Computed values

Within WC, C14 Laves phase LuOs2 is found to have a theoretical electronic band gap of 0.00 eV. Experiment gives it a band gap of 0 eV (a metal, no gap).
Within RPBE, the (11-20) face of AlB2-type ZrB2 (9.4-Å-thick slab) is found to have an E_vac − E_F of 3.57 eV. In the lab, ZrB2 (P6/mmm) shows a work function of 3.7 eV (probably effective work function, thermionic emission).
Within DFT-PBE, the (1 1 1) face of L12 Fe3Pt (space group Pm-3m) (8.6-Å-thick slab) is found to have a DOS spin polarization near E_F of -76.82 % and a maximum local spin moment of 2.853 Bohr magnetons.
Within DFT-PBE, Fe2AlO4 spinel (space group Fd-3m) is found to have a near-Fermi-level density of states (DOS, window half-width ≈ 0.4 eV) of 0.391 states/eV per atom, a DOS spin polarization near E_F of -88.11 % and a maximum local spin moment of 3.861 Bohr magnetons.
Ga4C (space group R-3m) was studied in DFT-r2SCAN, where its near-Fermi-level density of states (DOS, window half-width ≈ 0.4 eV) equals 0.250 states/eV per atom.
Within DFT-PBEsol, a neutral Va_{Si} center in B27 TiSi (Ti-rich limit, 32-atom supercell) (remark: doubtful: it includes the strain energy of another functional's geometry) is found to have a ΔE_f of 1.44 eV.
The (0 1 0) face of Li2LuBiS4 (space group C2/m) (3.8-Å-thick slab) was studied in DFT-PBEsol, where its E_vac − E_CBM equals 2.68 eV.
Within PBE+D3(BJ), a 2D form of TaAsCl (space group R3m) (N = 3 layers) is found to have a mean nearest-neighbour (NN) spacing of 2.586 angstrom, a z_max − z_min of the atomic positions of 17.76 angstrom and a mean spacing of neighbouring layers of 6.961 angstrom.